La4FeSb2Se10 in Pbcm, no. 57 / PBE+U / local spin moment on Fe: 3.36 μB
gupeiite (triiron silicide) / r2SCAN+rVV10 / local spin moment on Fe: 2.64 μB [experiment: ordered moment 2.4 μB (for Fe)]
Fe2SiO4 in Pnma / r²SCAN / local spin moment on Fe: 3.42 μB [experiment: ordered moment 4.27 μB (olivine, for Fe, 40 K, neutron powder diffraction)]
chromite (FeCr2O4) / PBE+D3 (remark: D3 may have made this false) / local spin moment on Fe: 3.07 μB / local spin moment on Cr: 2.32 μB